Calculated properties

formula	symmetry	case	method	remark	result	measured
rhombohedral Cr2O3 (chromia)	R-3c	r2SCAN+U relaxed structure	r2SCAN+U with independent particles and HSE06's gap, where absorption reaches 1 per μm	-	computed Eg (optical) 4.57 eV	band gap = 3.5 eV (eskolaite)
orthorhombic Cu3SbSe3	Pnma	-	LDA	-	a-axis length 7.841 Å; length of lattice vector b 10.396 Å; unit-cell edge length c 6.628 Å	a = 7.987, b = 10.614, c = 6.837 Å (diffraction, on the paper's own axes)
cubic KI (potassium iodide)	Fm-3m	at the r2SCAN+rVV10 geometry	HSE06, changed by as much as spin-orbit coupling changes the semilocal one	-	computed energy gap 4.72 eV	band gap = 6.34 eV (rock salt, mostly low-temperature values)
melonite (nickel ditelluride)	-	-	r2SCAN+rVV10	-	a-axis length 3.850 Å; unit-cell edge length c 5.288 Å	a = 3.855 Å (CdI2-type trigonal (1T), 300 K, powder XRD)
rock-salt RbF	Fm-3m	-	LAK	-	compressional wave velocity vp 3.82 km s⁻¹; S-wave velocity VS 2.03 km s⁻¹; Debye temperature TD 233 K	longitudinal speed of sound = 3.42 km/s (rock salt, polycrystal), transverse speed of sound = 1.828 km/s (rock salt, 295 K, Hill average of single-crystal constants, ultrasonic pulse), Debye temperature = 212 K (NaCl structure, 298 K, from elastic constants, from room-temperature elastic constants)
orthorhombic SiSe2	Ibam	on the r2SCAN+rVV10 structure	evGW0	-	computed energy gap 3.70 eV	SiSe2 (phase not stated): band gap = 2.4 eV
cubic Laves phase PrPt2	-	-	r2SCAN+D4	-	ΔHf -1.10 eV atom⁻¹	-
rock-salt strontium oxide	Fm-3m	-	HSE06	-	shear modulus (isotropic average) 59.3 GPa; isotropic modulus of elasticity E 147 GPa; isotropic Poisson ratio ν 0.236; single-crystal elastic constant C11 176 GPa; single-crystal elastic constant C12 51.3 GPa; single-crystal elastic constant C13 51.3 GPa	shear modulus = 58.1 GPa (298 K), Young's modulus = 142.3 GPa (300 K, Hill average of single-crystal elastic constants), Poisson's ratio = 0.235 (isotropic average of measured elastic constants), C11 = 160.1 GPa (rock salt, single crystal), C12 = 46 GPa (rocksalt)
hexagonal CuH (copper hydride)	P6_3mc	-	r2SCAN	-	average volume per atom 7.8 Å³ per atom	volume = 8.36 Å³/atom (diffraction)
cesium silver bismuth chloride double perovskite	Fm-3m	-	PBE+D3	-	single-crystal elastic constant C33 43.6 GPa; single-crystal elastic constant C44 8.1 GPa; single-crystal elastic constant C66 8.1 GPa	C44 = 8.6 GPa (give or take 1, at 293 K, by Brillouin light scattering, on a single crystal)
Ag (silver)	-	-	OFR2	-	K0 118 GPa	bulk modulus = 100 GPa (fcc, commercial purity)
orthorhombic tungsten ditelluride	-	-	revTPSS	without LO-TO splitting	highest-frequency Γ mode without LO–TO splitting 240 1/cm	-
orthorhombic BaV2O6·H2O	P2_12_12_1	-	vdW-DF3-opt2	-	average volume per atom 13.4 Å³ per atom	-
rock-salt europium sulfide	-	-	r2SCAN+D4	-	shear modulus (isotropic average) 42.1 GPa; isotropic modulus of elasticity E 101 GPa; isotropic Poisson ratio ν 0.198; single-crystal elastic constant C11 147 GPa; single-crystal elastic constant C12 10.1 GPa; single-crystal elastic constant C13 10.1 GPa	C11 = 130 GPa (ultrasonic velocity), C12 = 11 GPa (ultrasonic velocity)
CdSb-type zinc monoantimonide	-	-	HSEsol	-	K0 60 GPa	bulk modulus = 54.8 GPa (roughly, at 300 K, from ultrasonic elastic constants)
fcc Ca	Fm-3m	-	PBEsol	-	magnetization M 0.00 μ_B/atom	-